Computed values

Q: What does PBEsol give for Ge5SiN8 (space group #216) (-1% biaxial strain in the (001) plane)?
A: The density is 6.242 g/cm³, the mean distance to the nearest neighbour is 1.874 Å, the shortest distance from N to its first shell of neighbours is 1.807 Å, the longest distance from N to its first shell of neighbours is 2.022 Å and the strain normal to the (001) plane is 0.828 %.

Q: What does PBE give for GaIn2SbAs2 (space group #156)?
A: The density is 5.300 g/cm³, the mean distance to the nearest neighbour is 2.647 Å, the lattice constant a is 4.382 Å, the lattice constant c is 21.52 Å and the mean distance from the Sb site to its 4 nearest neighbours is 2.745 Å.

Q: What does PBEsol give for Be4SeS3 (space group #215)?
A: The density is 2.956 g/cm³, the mean distance to the nearest neighbour is 2.119 Å, the lattice constant a is 4.914 Å and the mean distance from the Be site to its 4 nearest neighbours is 2.128 Å.

Q: What does PBEsol give for Bi3Eu (space group #123) (-1.5% biaxial strain in the (001) plane)?
A: The density is 10.94 g/cm³ and the strain normal to the (001) plane is 2.184 %.

Q: What does PBEsol give for Zr6BSnSi (space group #190)?
A: The density is 6.762 g/cm³, the mean distance to the nearest neighbour is 2.730 Å, the lattice constant a is 7.430 Å and the lattice constant c is 7.242 Å.

Task: estimate the PBE+D3(BJ) result for MoVSe2Te2 (space group #156).
Answer: density 7.177 g/cm³, mean distance to the nearest neighbour 2.570 Å, lattice constant a 3.401 Å, lattice constant c 12.93 Å and mean distance from the V site to its 6 nearest neighbours 2.580 Å

Q: What does PBE give for Al3Sc2BN6 (space group #156)?
A: The density is 3.279 g/cm³, the mean distance to the nearest neighbour is 1.848 Å, the lattice constant a is 3.191 Å, the lattice constant c is 15.26 Å and the mean distance from the Sc site to its 4 nearest neighbours is 2.037 Å.

Task: estimate the PBE result for ZrTi2Pb2Sn2 (space group Fmmm).
Answer: density 8.536 g/cm³, mean distance to the nearest neighbour 2.962 Å, lattice constant a 5.883 Å, lattice constant b 9.857 Å, lattice constant c 11.26 Å and mean distance from the Pb site to its 9 nearest neighbours 3.231 Å

Q: What does PBEsol give for marcasite-type FeSe2?
A: The density is 7.435 g/cm³, the mean distance to the nearest neighbour is 2.330 Å, the lattice constant a is 4.726 Å, the lattice constant b is 5.694 Å, the lattice constant c is 3.549 Å and the mean distance from the Se site to its 4 nearest neighbours is 2.395 Å.
Measurements on it find a density of 7.134 g/cm³ (300 K) and a = 4.804, b = 5.784, c = 3.586 Å (diffraction, on the paper's own axes).

Task: estimate the rev-vdW-DF2 result for CdSiSe2 (space group #187).
Answer: density 4.709 g/cm³, mean distance to the nearest neighbour 2.531 Å, lattice constant a 4.397 Å, lattice constant c 12.57 Å and mean distance from the Se site to its first shell of neighbours 2.515 Å

Task: estimate the PBEsol result for In2PAs (space group #40).
Answer: density 5.203 g/cm³, mean distance to the nearest neighbour 2.567 Å, lattice constant a 8.468 Å, lattice constant b 8.466 Å and lattice constant c 11.95 Å

Task: estimate the PBEsol result for Mn2OS (space group #166) (no spin).
Answer: density 6.884 g/cm³ and mean distance to the nearest neighbour 2.125 Å

Q: What does PBE+D3(BJ) give for MgTe (space group #225) (started as P3121)?
A: The density is 4.963 g/cm³, the mean distance to the nearest neighbour is 2.940 Å, the lattice constant a is 5.880 Å and the shortest distance from Mg to another atom is 2.940 Å.
When MgTe (phase not stated) is measured, the density is 3.86 g/cm³.

Q: What does rev-vdW-DF2 give for SnGeTe4 (space group #36)?
A: The density is 6.266 g/cm³, the mean distance to the nearest neighbour is 2.815 Å, the lattice constant a is 4.254 Å, the lattice constant b is 14.66 Å, the lattice constant c is 11.93 Å and the mean distance from the Sn site to its 8 nearest neighbours is 3.265 Å.

Task: estimate the PBEsol result for BiRbTe2 (space group #194).
Answer: density 6.048 g/cm³, mean distance to the nearest neighbour 3.261 Å, lattice constant a 4.527 Å, lattice constant c 17.00 Å and mean distance from the Bi site to its 6 nearest neighbours 3.140 Å

Q: What does PBE give for Cu4In7Sn (space group P-43m)?
A: The density is 7.532 g/cm³, the mean distance to the nearest neighbour is 2.758 Å, the lattice constant a is 6.378 Å and the mean distance from the Cu site to its 8 nearest neighbours is 2.762 Å.

Task: estimate the PBEsol result for ZnCaRb2F6 (space group #123).
Answer: density 4.112 g/cm³, mean distance to the nearest neighbour 2.252 Å, lattice constant a 4.326 Å, lattice constant c 8.425 Å and mean distance from the Rb site to its 12 nearest neighbours 3.033 Å

Q: What does PBE give for Pd3CoSi8 (space group #166)?
A: The density is 5.437 g/cm³, the mean distance to the nearest neighbour is 2.413 Å, the lattice constant a is 3.984 Å, the lattice constant c is 40.19 Å and the mean distance from the Pd site to its 8 nearest neighbours is 2.498 Å.

Q: What does PBEsol give for ReMg4N4 (space group #215) (+3% biaxial strain in the (001) plane)?
A: The density is 4.835 g/cm³, the mean distance to the nearest neighbour is 2.089 Å, the shortest distance from Mg to its first shell of neighbours is 2.140 Å, the longest distance from Mg to its first shell of neighbours is 2.481 Å and the strain normal to the (001) plane is -1.757 %.

Q: What does PBEsol give for In6GaAlAs8 (space group Pm)?
A: The density is 5.352 g/cm³, the mean distance to the nearest neighbour is 2.566 Å, the lattice constant a is 7.306 Å, the lattice constant b is 4.227 Å, the lattice constant c is 13.92 Å and the β of the conventional cell is 90.00 °.

Q: What does r2SCAN+rVV10 give for Ge2Sc2Se5 (space group #164)?
A: The density is 4.971 g/cm³, the mean distance to the nearest neighbour is 2.709 Å, the lattice constant a is 3.911 Å, the lattice constant c is 15.88 Å and the mean distance from the Sc site to its 6 nearest neighbours is 2.742 Å.

Task: estimate the PBEsol result for HgCdMg4As4 (space group #6).
Answer: density 5.502 g/cm³, mean distance to the nearest neighbour 2.699 Å, lattice constant a 6.817 Å, lattice constant b 4.274 Å, lattice constant c 7.354 Å and β of the conventional cell 90.36 °

Task: estimate the PBEsol result for wurtzite SiGe (space group #186).
Answer: density 3.946 g/cm³, mean distance to the nearest neighbour 2.393 Å, lattice constant a 3.899 Å, lattice constant c 6.438 Å and shortest distance from Si to another atom 2.393 Å

Q: What does PBEsol give for Sc2AlInN4 (space group Fmmm)?
A: The density is 5.467 g/cm³, the mean distance to the nearest neighbour is 2.176 Å, the lattice constant a is 6.249 Å, the lattice constant b is 8.937 Å and the lattice constant c is 12.52 Å.